DFT results

Mg4Te3O (P-43m, no. 215) was studied in SevenNet-0 (machine-learned potential) (remark: without LO-TO splitting), where its maximum zone-center phonon frequency (no LO-TO splitting) equals 344 cm^-1. Within r²SCAN, ScNbMoGa (P4mm, no. 99) (-0.5% equibiaxial strain in (110)) is found to have a lowest ω_opt(Γ) (< 0 if imaginary) of 116.2 cm^-1. Pd3Au (I4/mmm, no. 139) (at 2 GPa) was studied in GGA-PBEsol, where its lowest ω_opt(Γ) (< 0 if imaginary) equals 131.5 cm^-1. CrAu5 (Pmmm, no. 47) was studied in GGA-PBEsol (remark: doubtful: it relaxed to a cell whose proportions differ from the given one's by over 8%), where its ΔH_f equals 0.05 eV atom⁻¹. Within SevenNet-0 (machine-learned potential), TaNb2Ru3Ni3Cu3 (P-1, no. 2) (remark: doubtful: it relaxed to a cell whose proportions differ from the given one's by over 8%) is found to have a bulk modulus B of 185 GPa. PtGe2 (platinum digermanide) (Pnnm, no. 58) (ε_[001] = +1.2%, uniaxial) was studied in GGA-PBEsol (remark: without LO-TO splitting), where its maximum zone-center phonon frequency (no LO-TO splitting) equals 252 cm^-1. KRhS2 (R-3m) was studied in MS2 (remark: doubtful: it includes the strain energy of another functional's geometry), where its ΔH_f equals -0.88 eV atom⁻¹. CuScAl4O8 (R3m, no. 160) was studied in TM, where its ΔH_f equals -2.78 eV atom⁻¹. Within DFT-LDA, Ga2B2AsPSb2 (C2, no. 5) is found to have a ΔH_f of 0.06 eV atom⁻¹. Pd4ZnCuAl2 (Cmmm, no. 65) was studied in r²SCAN, where its crystallographic density D_x equals 9.155 g/cc, its average nearest-neighbor distance equals 2.634 Å, its lattice parameter along the a axis equals 5.724 Å, its b lattice parameter equals 6.756 Å, its cell parameter along the c axis equals 5.709 Å and its mean Cu–neighbor distance (12 nearest neighbors) equals 2.708 Å. Al2O3 (R3m) was studied in r²SCAN, where its ΔH_f equals -3.27 eV atom⁻¹. As measured, Al2O3 (α, R-3c) has a formation enthalpy of -1675.7 kJ/mol, or -3.4735 eV/atom. Within DFT-LDA, CaAu2Al (R-3m, no. 166) is found to have a mean density of states in a window of roughly ±0.2 eV centred on E_F of 0.465 states/eV per atom and a ⟨v_F⟩ of 7.740 10⁵ m/s. Mo3Al5 (Cmmm, no. 65) was studied in r²SCAN, where its ΔH_f equals -0.19 eV atom⁻¹. Within PET-MAD-S 1.6 (machine-learned potential), Te3SeO8 (C2, no. 5) (at 4 GPa) is found to have a cell volume per atom of 13.5 Å³ per atom. Experimentally, Te3SeO8 (P-1) at ambient pressure has a volume of 14.64 Å³/atom (diffraction). Within PET-OMat-S (machine-learned potential), In4GaAs5 (I-4) is found to have a cell volume per atom of 28.4 Å³ per atom. LiRbHgTe (F-43m, no. 216) was studied in TASK, where its hole conductivity effective mass (directional harmonic mean) equals 0.684 mₑ and its median of the energy distribution of optical transitions equals 4.548 eV.